Simulation summary

With SevenNet-l3i5 (machine-learned potential), we obtain for NiCu2 (Fm-3m, No. 225) an average volume per atom of 13.7 Å3/atom. Calculations on a film with its surfaces parallel to the (111) planes of Pt (thickness ≈ 14 Å, Cu substituted for the outermost Pt) with DFT (PBEsol) yield a vacuum work function of 4.85 eV. With PET-MAD-S 1.6 (machine-learned potential), we obtain for Mg4AlSb (R-3m, No. 166) a wavenumber of the lowest-lying optical phonon at the Brillouin zone centre (negative if imaginary) of 78.48 1/cm. With DFT (PBEsol), we obtain for a (110)-oriented CsSrCl3 surface (Cmcm, No. 63) (t_film = 4.1 Å) an E_vac − E_CBM of 2.20 eV. In experiments on ZrO2 (monoclinic, P21/c), the mean surface energy is 1.9 J/m² (surface enthalpy, derived from calorimetric data). With rigid-ion Morse (force field), we obtain for a (010)-oriented monoclinic ZrO2 surface (t_film = 10.5 Å) a surface formation energy of 3.87 J/m2. Calculations on In2Al5PAs6 (Cm, No. 8) with DFT (PBE) yield an a-axis lattice constant of 13.63 Å, a b-axis length of 4.115 Å, a c-axis length of 12.38 Å, a D_calc of 4.063 g/cm3, an avg. NN distance r_NN of 2.483 Å and a β angle of the conventional unit cell of 95.76 degrees. Calculations on NbW4 (R-3m, No. 166) with MACE-MPA-0 (machine-learned potential) yield an average volume per atom of 16.4 Å3/atom. Calculations on a neutral Mn vacancy (V_Mn) in MnS (R-3m, No. 166) (Mn-rich limit, 28-atom supercell) with MACE-MPA-0 (machine-learned potential) yield a ΔE_f of -0.28 eV. Calculations on a film with its surfaces parallel to the (110) planes of KCl (thickness ≈ 9 Å, Na substituted for the outermost K) with DFT (PBE) yield an E_vac − E_CBM of 2.30 eV. Calculations on substitutional Sb on the Te site (Sb_Te) in a sheet of InTe (sublattice concentration 1/18) with DFT (PBEsol) yield a total spin magnetic moment of the cell of 1 Bohr magnetons and a largest atomic spin magnetic moment of 0.391 Bohr magnetons. Experimentally, Ag2O (Pn-3m) has a volume of 17.50 Å³/atom (diffraction). With MACE-MPA-0 (machine-learned potential), we obtain for cubic Ag2O (Pn-3m, No. 224) an average volume per atom of 18.8 Å3/atom. Calculations on substitutional Bi on the Ge site (Bi_Ge) in Si2CGe (P-4m2, No. 115) (12.5% Bi doping) with DFT-LDA yield an electronic density of states near the Fermi level (within about 0.4 eV) of 0.155 states/eV per atom. Calculations on ZrSn3Se8 (P-3m1, No. 164) with r²SCAN+D3(BJ) yield a formation enthalpy of -0.67 eV atom⁻¹. With DFT (PBE), we obtain for a (11-20)-oriented MgHg2S2Se surface (P3m1, No. 156) (t_film = 8.4 Å) an IP of 5.75 eV. Calculations on a 2D sheet of MoSeTe (P-3m1, No. 164) (3-layer-thick film) with PET-OMat-S+D3(BJ) (machine-learned potential) yield a cleavage energy of 0.58 J/m2. With r²SCAN+D3(BJ), we obtain for substitutional Si on the Al site (Si_Al) in InAlO3 (P63/mmc, No. 194) (sublattice concentration 1/6) a ΔE_sub of 3.20 eV. Calculations on Hf4TiSnSiGeO16 (Pmmm, No. 47) with MACE-MPA-0 (machine-learned potential) yield a K_0 of 200 GPa. Calculations on a (11-20)-oriented In2GaAlP4 surface (P3m1, No. 156) (t_film = 10.1 Å) with DFT (PBE) yield an E_vac − E_CBM of 3.87 eV. Calculations on a sheet of CdI2-type MgI2 (P-3m1) (1 layer) with GLLB-SC yield a directionally averaged hole effective mass (harmonic mean) of 0.628 mₑ. Calculations on Zn2Zr4NiPdIn2 (Amm2, No. 38) with DFT (PBE) yield a D_calc of 7.772 g/cm3, an avg. NN distance r_NN of 2.679 Å, an a-axis lattice constant of 3.469 Å, a b-axis length of 10.46 Å, a c-axis length of 10.49 Å and an average distance from Ni to its 9 nearest neighbors of 2.734 Å. With DFT-LDA, we obtain for a (101)-oriented ordered Mg2Si0.5Ge0.5 surface (P4/mmm, No. 123) (t_film = 3.6 Å) an IP of 3.68 eV. With DFT (PBEsol), we obtain for a (110)-oriented AuIn surface (P4/mmm, No. 123) (t_film = 13.0 Å) a vacuum work function of 4.40 eV. In the lab, bulk TaAl (phase not stated) shows a band gap of 0 eV (metallic, no gap). Calculations on a (10-10)-oriented TaAl surface (R-3m, No. 166) (t_film = 5.9 Å) with DFT (PBE) yield a calculated energy band gap of 0.00 eV. With DFT-LDA, we obtain for a 2D sheet of ScSbSeTe2 (R3m, No. 160) (2-layer-thick film) a cleavage energy of 0.64 J/m2.